Calculated properties

Calculations on a sheet of molybdenum disulfide (uniaxial strain of +0.5% parallel to the shortest primitive vector) with PBE yield an electron affinity (EA) of 4.28 eV. With vdW-DF, we obtain for CoNiIn [No. 156] a net spin moment of 0.36 μB per atom. With PBE, we obtain for InGa3Sb4 [No. 156] a calculated energy gap of 0.00 eV. When Ga0.75In0.25Sb (alloy, F-43m) is measured, the band gap is 0.5 eV (polycrystal, 300 K, electrical and optical). Calculations on TiMoN2 [No. 187] (at p = 9 GPa) with PBE yield an average DOS within approximately ±0.2 eV of the Fermi level of 0.343 states/eV per atom and an average Fermi velocity of 2.083 10⁵ m/s. Calculations on manganese selenide [No. 166] (at p = 2 GPa) with LAK yield a largest atomic spin magnetic moment of 4.347 μB. Calculations on thallium bismuth sulfide [No. 166] (uniaxial strain ∥ [11-20]: -2.4%) with PBE yield a calculated energy gap of 0.24 eV. Experimentally, unstrained TlBiS2 (R-3m) has a band gap of 0.4 eV. Calculations on a sheet of tungsten diselenide (biaxial in-plane strain ε = +1%) with GFN1-xTB (tight binding) yield a strain energy of 2.369 meV/atom and an average in-plane stress σ2D (+ tensile, − compressive) of 1.186 N/m. Calculations on CdHg4ZnS6 [No. 8] with HSE03 yield a calculated energy gap of 0.89 eV. With PBE, we obtain for B2 TiCu a compression modulus of 128 GPa. With PBE, we obtain for WCrGe2Si2 [No. 38] ((100) plane strained biaxially by +2%) an average DOS within approximately ±0.2 eV of the Fermi level of 0.212 states/eV per atom, a strain energy of 13.84 meV/atom and an average of the two in-plane principal stresses (tension taken as positive) of 7.742 GPa. Calculations on Si7C4Ge3 [No. 44] ((001) plane strained biaxially by -3.6%) with PBEsol (remark: doubtful) yield a strain energy of 25.85 meV/atom. With PW91, we obtain for FeCo2Si [Fm-3m] (+0.5% biaxial strain in the (001) plane) a net spin moment of 1.29 μB per atom. In experiments on unstrained FeCo2Si (L2_1 Heusler, Fm-3m), the saturation moment per atom is 1.492 μB (5 K, SQUID magnetometry). Calculations on Zn3CdSnSiO8 [No. 160] with MACE-MPA-0 (machine-learned potential) yield a compression modulus of 151 GPa. Calculations on VNCl [No. 65] (at p = 6 GPa) with HSE06 yield a net spin moment of 0.19 μB per atom. With GW (G0W0 from PBE), we obtain for LiNaClBr [No. 160] ((0001) plane strained biaxially by +3%) a calculated energy gap of 7.02 eV. With PW91, we obtain for CuPt-ordered In2PAs [No. 160] an average volume per atom of 28.4 Å3/atom. Calculations on Na2MgSn [No. 194] ((0001) plane strained biaxially by +3%) with PBEsol yield a strain perpendicular to the (0001) plane of -0.771 %. With PBE, we obtain for Li3LaPSb [No. 156] (remark: doubtful) a one-third of the trace of the high-frequency dielectric tensor of 13.50 and an isotropically averaged refractive index n(λ → ∞) of 3.675. With PW91, we obtain for SnPb2CGe2 [No. 156] an average DOS within approximately ±0.2 eV of the Fermi level of 0.232 states/eV per atom. Calculations on CdI2-type hafnium diselenide ((0001) plane strained biaxially by -0.8%) with optB88-vdW yield a lowest Γ-point phonon frequency excluding acoustic modes (imaginary reported as negative) of 92.61 cm-1. Calculations on SrMg2Bi2 [No. 164] (uniaxial strain ∥ [11-20]: -1.2%) with PBE0@PBE yield a calculated lowest direct band-gap energy E_dir of 1.745 eV. Calculations on CrZrHfN3 [No. 156] (using the CrTiHfN3 cell parameters) with PBEsol yield an average nearest-neighbor distance of 2.103 angstrom and an average nearest-neighbor distance at the 6-coordinate Zr site of 2.208 angstrom. Calculations on TiAlN2 [No. 156] with LDA yield an average DOS within approximately ±0.2 eV of the Fermi level of 0.215 states/eV per atom. Calculations on Cu2PbNP [No. 123] (at p = 2 GPa) with WC yield an average DOS within approximately ±0.2 eV of the Fermi level of 0.556 states/eV per atom.